| compound | space group | case | theory | remark | result | measured |
|---|---|---|---|---|---|---|
| Mg6Pd4ZnCdSi4 | Cm | - | SevenNet-l3i5 (machine-learned potential) | - | bulk modulus K 83 GPa | - |
| ZrTiPd2Si4 | Pm, #6 | (001) plane strained biaxially by -0.75% | PET-OMat-S (machine-learned potential) | - | strain energy Es 1.094 meV atom⁻¹; mean biaxial stress (tension positive) -1.497 GPa | - |
| USb | Fm-3m | - | DFT-r2SCAN | - | DOS within ~0.2 eV of EF 1.072 states/eV per atom; ⟨vF⟩ 1.460 10⁵ m/s; DOS spin polarization near EF 83.81 %; highest spin moment of any atom 2.737 Bohr magnetons | ordered moment = 2.82 μB (rock-salt, for U, neutron scattering) |
| IrAgCu2Ga4 | P3m1, #156 | - | DFT-r2SCAN | - | DOS within ~0.2 eV of EF 0.216 states/eV per atom | - |
| FeRh2Al | P4/mmm | on the lattice of FeRh2In | SCAN+rVV10 | - | DOS within ~0.2 eV of EF 0.504 states/eV per atom; ⟨vF⟩ 3.452 10⁵ m/s; DOS spin polarization near EF -49.97 %; highest spin moment of any atom 3.476 Bohr magnetons | - |
| FrRb2VTe4 | I-42m, #121 | - | DFT-r2SCAN | - | harmonic average of the effective mass of holes over crystal directions 0.863 m0 | - |
| VS | Pnma | - | PBEsol+DMFT | - | maximum dynamically screened moment of a d shell in the paramagnetic state 0.438 Bohr magnetons; maximum short-time (τ = 0) d-shell moment 1.905 Bohr magnetons; mass enhancement m*/m 1.540 | - |
| AlBN2 | P-4m2, #115 | (110) plane strained biaxially by +3% | DFT (LDA) | - | electron band mass 0.42 m0 | - |
| Cd4ZnSTe4 | R3m, #160 | - | DFT (LDA) | - | calculated bandgap 0.25 eV | - |
| MnFe2Al | P4/mmm | - | DFT-PBEsol | - | D_calc 6.945 g/cm3; average nearest-neighbor distance 2.509 Å; a 3.548 Å; c-axis length 3.678 Å; average distance from the Al site to its 12 nearest neighbors 2.540 Å | - |
| In4Ga2P3As3 | P-4m2 | - | DFT-PBEsol | - | calculated min. direct gap 0.224 eV | - |
| C8H4Cl2N2 | C2/c, #15 | at 2 GPa | r²SCAN+D3(BJ) | without LO-TO splitting | highest Γ-point phonon frequency 3211 1/cm | - |
| SrY2S3 | P-3m1, #164 | starting from P-3m1 structure 2 | DFT-PBEsol | - | volume 22.1 Å³ per atom | - |
| SnSTe | Cm, #8 | - | r²SCAN+rVV10 | - | average distance from the Sn site to its 6 nearest neighbors 3.040 Å | - |
| PdCo2Pt5Ni2 | P2/m, #10 | +2% [100] uniaxial strain | PBEsol+DMFT | - | maximum dynamically screened moment of a d shell in the paramagnetic state 1.474 Bohr magnetons; maximum short-time (τ = 0) d-shell moment 1.880 Bohr magnetons; mass enhancement m*/m 2.514 | - |
| Ti5Mo4Cu | P4/mmm, #123 | - | PET-OMat-S (machine-learned potential) | - | VRH shear modulus G 9.05 GPa; Hill-averaged Young's modulus 26.61 GPa; elastic constant C11 194.3 GPa; elastic constant C12 134.9 GPa; elastic constant C13 125.2 GPa; elastic constant C33 202.9 GPa | - |
| Ge3Pb4C5 | P3m1 | - | PET-OMat-S (machine-learned potential) | - | volume 18.3 Å³ per atom | - |
| YTaN2O | C2/m, #12 | - | DFT-HSE06 | - | calculated min. direct gap 1.667 eV | YTaN2O (alloy, Pnma): band gap = 2.1 eV (diffuse reflectance) |
| HfTaC2 | R-3m, #166 | (10-10) plane strained biaxially by -3% | DFT-r2SCAN | - | lattice strain Δd/d0 of the (10-10) planes 1.726 % | - |
| GaAsO4 | P21/c | - | SevenNet-l3i5 (machine-learned potential) | without LO-TO splitting | highest Γ-point phonon frequency 747 1/cm | - |
| AgNi2IO6 | R3, #146 | (0001) plane strained biaxially by +1% | HISS | not the ground state | net magnetization 0.40 μB/atom | - |
| Ba2IrCuIn4 | Amm2, #38 | - | DFT-r2SCAN | - | D_calc 7.676 g/cm3; average nearest-neighbor distance 2.877 Å; a 7.929 Å; cell parameter along the b axis 4.493 Å; c-axis length 12.02 Å; average distance from the In site to its 6 nearest neighbors 2.932 Å | - |
| Cs2FeF5 | P4/mmm, #123 | - | B1WC | - | highest spin moment of any atom 4.248 Bohr magnetons | - |
| PdPt2PTe | P2_1/m, #11 | - | DFT-HSE06 | doubtful: it includes the strain energy of another functional's geometry | ΔEf -0.42 eV per atom | - |
| CsMoTeO6 | P312 | - | DFT-r2SCAN | - | DOS within ~0.2 eV of EF 0.199 states/eV per atom | - |
| CaInSi | P6_3/mmc, #194 | at 2 GPa | DFT-r2SCAN | - | volume 22.1 Å³ per atom | - |
| RbCoS2 | R-3m, #166 | - | DFT-HSE06 | - | calculated min. direct gap 2.201 eV | - |
| Li3NbO4 | I-43m | - | DFT-r2SCAN | - | bulk modulus K 105 GPa | - |
| orthorhombic CaZrO3 | - | (010) plane strained biaxially by +0.8% | SevenNet-l3i5+D3(BJ) (machine-learned potential) | - | volume 13.2 Å³ per atom | unstrained CaZrO3 (Pnma): volume = 12.87 Å³/atom (diffraction) |
| Co2FePtNi4Pd4 | P1, #1 | - | DFT-HSE06 | - | volume 13.6 Å³ per atom | - |
| TlGaTe2 | Ama2 | - | DFT (LDA) | doubtful: it includes the strain energy of another functional's geometry | ΔEf -0.11 eV per atom | - |
| DyCu2Si2 | I4/mmm, #139 | +1% [001] uniaxial strain | PBEsol+SOC | - | highest spin moment of any atom 4.566 Bohr magnetons | unstrained DyCu2Si2 (I4/mmm): ordered moment = 8.2 μB (for Dy, neutron powder diffraction) |